{"compound": "HfTaNb₂N₄", "space_group": "P3m1", "system": "V(Nb)[0] (site 2 of 2), 32-atom host supercell", "method": "r2SCAN", "electronic DOS in a window of about ±0.4 eV centered on the Fermi energy [states/eV per atom]": 0.271}
{"compound": "MgIrAl2", "space_group": "Fm-3m", "system": "Cu substituting for Mg, 1 in 8", "method": "LDA", "electronic DOS in a window of about ±0.4 eV centered on the Fermi energy [states/eV per atom]": 0.263}
{"compound": "CoSi", "space_group": "Pnma", "method": "PBEsol", "electronic DOS in a window of about ±0.4 eV centered on the Fermi energy [states/eV per atom]": 0.532}
{"compound": "GeSiCSn", "space_group": "R3m", "method": "rSCAN", "electronic DOS in a window of about ±0.4 eV centered on the Fermi energy [states/eV per atom]": 0.038}
{"compound": "FeNiB2", "space_group": "Pmn21", "system": "neutral Fe vacancy, 32-atom cell", "method": "PBE", "electronic DOS in a window of about ±0.4 eV centered on the Fermi energy [states/eV per atom]": 0.437}
{"compound": "MgZn2-type W₂Ni₃Si", "method": "PBEsol", "electronic DOS in a window of about ±0.4 eV centered on the Fermi energy [states/eV per atom]": 0.948}
{"compound": "Ga₃AlN₃P", "space_group": "P3m1", "system": "Cd(Ga) (site 3 of 3), substituted fraction x = 1/12", "method": "PBEsol", "electronic DOS in a window of about ±0.4 eV centered on the Fermi energy [states/eV per atom]": 0.067}
{"compound": "Ta₂AsP", "space_group": "Imm2", "system": "P(As)[0], 36-atom host supercell", "method": "PBE", "electronic DOS in a window of about ±0.4 eV centered on the Fermi energy [states/eV per atom]": 0.190}
{"compound": "ZrCo₂", "space_group": "Fd3̄m", "method": "PBE", "electronic DOS in a window of about ±0.4 eV centered on the Fermi energy [states/eV per atom]": 1.190}
{"compound": "HfTiB₄", "space_group": "P6/mmm", "method": "PBEsol", "electronic DOS in a window of about ±0.4 eV centered on the Fermi energy [states/eV per atom]": 0.126}
{"compound": "ZrTaB₂", "space_group": "R3̄m", "system": "V(Ta)[0], 28-atom host supercell", "method": "PBE", "electronic DOS in a window of about ±0.4 eV centered on the Fermi energy [states/eV per atom]": 0.400}
{"compound": "Fe₃Ni", "space_group": "Fm3̄m", "system": "Mn(Ni), substituted fraction x = 1/8", "method": "PBEsol", "electronic DOS in a window of about ±0.4 eV centered on the Fermi energy [states/eV per atom]": 1.087, "spin polarization around the Fermi energy [%]": -34.46, "maximum site-projected spin moment [μB]": 2.684}
{"compound": "Ti₈Si₇Ge", "space_group": "C2/m", "method": "LDA", "electronic DOS in a window of about ±0.4 eV centered on the Fermi energy [states/eV per atom]": 0.597}
{"compound": "B19 TiPt", "space_group": "Pmma", "system": "V(Pt)[0], 32-atom host supercell", "method": "PBE", "electronic DOS in a window of about ±0.4 eV centered on the Fermi energy [states/eV per atom]": 1.057}
{"compound": "HfTiSe₂Te₂", "space_group": "P3m1", "system": "Ga(Ti), substituted fraction x = 1/4", "method": "LAK", "electronic DOS in a window of about ±0.4 eV centered on the Fermi energy [states/eV per atom]": 0.205}
{"compound": "TaMo₂CuAl₇", "space_group": "Cm", "system": "V(Mo)[0] (next to 9 Al and 3 Cu), 33-atom host supercell", "method": "PW91", "electronic DOS in a window of about ±0.4 eV centered on the Fermi energy [states/eV per atom]": 0.423}
{"compound": "In₃GaGeTe₅", "space_group": "C2", "system": "P(Te) (site 5 of 5), substituted fraction x = 1/15", "method": "PBEsol", "electronic DOS in a window of about ±0.4 eV centered on the Fermi energy [states/eV per atom]": 0.382}
{"compound": "SnGe", "space_group": "P-3m1", "system": "P substituting for Ge (next to 1 Ge and 3 Sn), 25% P", "method": "PBEsol", "electronic DOS in a window of about ±0.4 eV centered on the Fermi energy [states/eV per atom]": 0.204}
{"compound": "NaSn₂", "space_group": "C2/m", "system": "V(Sn)[0] (site 5 of 5), 24-atom host supercell", "method": "PBEsol", "electronic DOS in a window of about ±0.4 eV centered on the Fermi energy [states/eV per atom]": 0.294}
{"compound": "CSi₃", "space_group": "P3m1", "method": "GFN1-xTB (tight binding)", "electronic DOS in a window of about ±0.4 eV centered on the Fermi energy [states/eV per atom]": 0.113}
{"compound": "ZnGePAs", "space_group": "R3m", "system": "Znᵢ[0], 28-atom host supercell", "method": "LDA", "electronic DOS in a window of about ±0.4 eV centered on the Fermi energy [states/eV per atom]": 0.234}
{"compound": "PtCoNi₂Si₄", "space_group": "Pm", "method": "PBEsol", "electronic DOS in a window of about ±0.4 eV centered on the Fermi energy [states/eV per atom]": 0.289}
{"compound": "LaSnPb2", "space_group": "P4/mmm", "method": "WC", "remark": "doubtful: the average over energy may be far from the value at the Fermi level itself, and can even change the other way", "electronic DOS in a window of about ±0.4 eV centered on the Fermi energy [states/eV per atom]": 0.621}
{"compound": "WVS₄", "space_group": "P6̄m2", "method": "r2SCAN", "electronic DOS in a window of about ±0.4 eV centered on the Fermi energy [states/eV per atom]": 0.158, "spin polarization around the Fermi energy [%]": -37.45, "maximum site-projected spin moment [μB]": 0.905}
{"compound": "Ti5Nb", "space_group": "P6/mmm", "method": "r2SCAN+SOC", "electronic DOS in a window of about ±0.4 eV centered on the Fermi energy [states/eV per atom]": 1.151}
{"compound": "NbO", "space_group": "Pm3̄m", "system": "V(O)[0], 24-atom host supercell", "method": "r2SCAN", "electronic DOS in a window of about ±0.4 eV centered on the Fermi energy [states/eV per atom]": 0.384}
{"compound": "Heusler TiCo₂Sn", "space_group": "Fm3̄m", "method": "PBE", "electronic DOS in a window of about ±0.4 eV centered on the Fermi energy [states/eV per atom]": 0.461, "maximum site-projected spin moment [μB]": 1.002, "measured": "ordered moment 1.03 μB (for Co, Moment per Co)"}
{"compound": "MgYAg", "space_group": "P31m", "system": "Zr(Y), substituted fraction x = 1/9", "method": "r2SCAN", "electronic DOS in a window of about ±0.4 eV centered on the Fermi energy [states/eV per atom]": 0.802}
{"compound": "ZnSnAs₂", "space_group": "R3m", "system": "Se(As) (next to 1 Sn and 3 Zn), 12.5% Se doping", "method": "PBE", "remark": "doubtful", "electronic DOS in a window of about ±0.4 eV centered on the Fermi energy [states/eV per atom]": 0.174}
{"compound": "KNa₄Ba", "space_group": "P6̄m2", "system": "Hf(Na) (site 1 of 3), 12.5% Hf doping", "method": "PBE", "electronic DOS in a window of about ±0.4 eV centered on the Fermi energy [states/eV per atom]": 0.968}
{"compound": "C54 TiGe2", "space_group": "Fddd", "method": "PBE", "electronic DOS in a window of about ±0.4 eV centered on the Fermi energy [states/eV per atom]": 0.373}
{"compound": "TaWN2", "space_group": "Pmm2", "system": "Sb substituting for W, 25% Sb", "method": "WC", "electronic DOS in a window of about ±0.4 eV centered on the Fermi energy [states/eV per atom]": 0.334}